Simulation summary

LDA run on rutile MoO₂ finished: DOS(EF) = 1.037 states/eV per atom, spin polarization ratio near the Fermi energy = 39.03 %, maximum spin magnetic moment on a single atom = 1.005 μ_B
PET-OMat-S (machine-learned potential) run on Zn₂VAsO₇ (C2/m), C2/m chemical order, 100% hetero-pairs finished: shear sound speed (polycrystalline) = 2.617 km s⁻¹, Debye temperature (elastic) = 378.5 K
r²SCAN run on Y₂Sc₅AlN₈ (P4/mmm) finished: mean atomic volume = 11.9 A^3/atom
GGA-PBE run on zincblende NbN (F4̄3m) finished: bulk elastic modulus = 228 GPa [lab value: NbN (hexagonal epsilon, P63/mmc): bulk modulus 373 GPa (ceramic, 300 K, ultrasonic measurements)]
MACE-MPA-0 (machine-learned potential) run on Co₂CrGa Heusler alloy finished: isotropic shear modulus μ (Hill approximation) = 64.93 GPa, Hill-averaged Young's modulus = 173.1 GPa, single-crystal elastic constant C11 = 200.9 GPa, single-crystal elastic constant C12 = 158.5 GPa, single-crystal elastic constant C44 = 131.1 GPa, isotropic Poisson ratio (VRH) = 0.333
GGA-PBE run on Hf₂TaNbC₄ (C2/m) finished: minimum distance from Ta to its nearest neighbors = 2.248 Å, distance from Ta to its farthest first-shell neighbor = 2.250 Å
r2SCAN+rVV10 run on VWS₃Se (P3m1), cell parameters taken from TaWS₃Se finished: D(E) averaged from about 0.2 eV below to about 0.2 eV above EF = 0.180 states/eV per atom, spin polarization ratio near the Fermi energy = -28.93 %, maximum spin magnetic moment on a single atom = 1.076 μ_B
r²SCAN run on CdZnO₂ (P3m1) finished: mean atomic volume = 14.1 A^3/atom
LDA run on HfN (P63/mmc), -2% biaxial strain in the (0001) plane finished: D(E) averaged from about 0.2 eV below to about 0.2 eV above EF = 0.278 states/eV per atom
SevenNet-l3i5 (machine-learned potential) run on WRu₂Al (P4/mmm) (remark: doubtful: it relaxed to a cell whose proportions differ from the given one's by over 8%; without LO-TO splitting) finished: highest optical phonon frequency at Γ = 256 1/cm
SevenNet-0 (machine-learned potential) run on MgAl₃ (Cmmm) finished: mean atomic volume = 17.8 A^3/atom
r2SCAN+D3(BJ) run on Ca2SbTaO6 (I4/m), at 4 GPa finished: electron band mass = 0.58 m₀
PET-MAD-S 1.6 (machine-learned potential) run on ZrTe2, sheet finished: average two-dimensional elastic modulus E2D = 48.39 N/m
GGA-PBE run on In₂GaN₂Sb (P3m1) finished: mean atomic volume = 19.6 A^3/atom
GGA-PBEsol run on GeSiO₄ (Imm2), under an applied pressure of 2.5 GPa finished: mean atomic volume = 17.4 A^3/atom
PBE+D3 run on Mg2PbPBr3 (P4/mmm) finished: mean atomic volume = 27.1 A^3/atom
GGA-PBE run on Ni3AuIn2 (P-3m1) finished: a-axis length = 4.402 Å, c-axis lattice parameter = 5.405 Å, ρ = 11.03 g/cm³, ⟨dNN⟩ = 2.655 Å
r2SCAN+D3(BJ) run on AgAl (P-6m2), +0.8% biaxial strain in the (0001) plane finished: mean atomic volume = 16.3 A^3/atom [lab value: unstrained AgAl (R-3m): volume 17.18 Å³/atom (diffraction)]
GGA-PBE run on TaNb3As2Bi2 (Cm) finished: ρ = 10.46 g/cm³, ⟨dNN⟩ = 2.687 Å, a-axis length = 12.58 Å, b lattice parameter = 3.637 Å, c-axis lattice parameter = 7.427 Å, conventional-cell β = 106.2 deg
r²SCAN run on HfFe6Ge6-type LuMn₆Sn₆, spin-paired calculation (remark: doubtful: it includes the strain energy of another functional's geometry) finished: energy relative to the FM-initialized state = 1049 meV per Mn atom
GGA-PBEsol run on SnCdTe₂ (C2/m), cell parameters taken from SnGeTe₂ finished: D(E) averaged from about 0.2 eV below to about 0.2 eV above EF = 0.280 states/eV per atom, Fermi velocity averaged over the Fermi surface = 6.687 10⁵ m/s
PET-OMat-S (machine-learned potential) run on SrAg4PSb (R3m) finished: softest optical mode frequency at q = 0 (negative if unstable) = 26.17 1/cm
HSE run on wurtzite CdS, (0001)-plane biaxial strain: +1.5%, cell clamped out of plane finished: theoretical band gap Eg = 2.07 eV [lab value: unstrained CdS (wurtzite, P63mc): band gap 2.41 eV (300 K)]
PBE+U run on Ni₂InCrO₅ (Cmcm) finished: formation energy from the elements = -1.51 eV per atom